Computed values

Compound & Space group & System & Method & Result & observed \\
\hline
Cd2 Ge1 Te4 & I$\bar{4}$2m, tetragonal & - & r2SCAN & cell volume per atom 36 Å3/atom & - \\
NiAs-type MgSe & - & - & r2SCAN & bulk modulus 66 GPa & MgSe (Fm-3m): bulk modulus = 62.8 GPa (powder, energy-dispersive X-ray diffraction under pressure) \\
Cu4 Hf1 Sc5 & P4/mmm, tetragonal & - & PET-OMat-S (machine-learned potential) & c$_{44}$ 51.40 GPa; Poisson's ratio (Voigt–Reuss–Hill average) 0.305; longitudinal acoustic velocity (polycrystalline average) 4.737 km/s; isotropic aggregate V$_{S}$ 2.510 km/s; Debye temperature Θ$_{D}$ from the average sound velocity 316.6 K & - \\
Rb2SiSb2 & Ibam & +0.5% biaxial strain in the (010) plane & r2SCAN & cell volume per atom 40 Å3/atom & - \\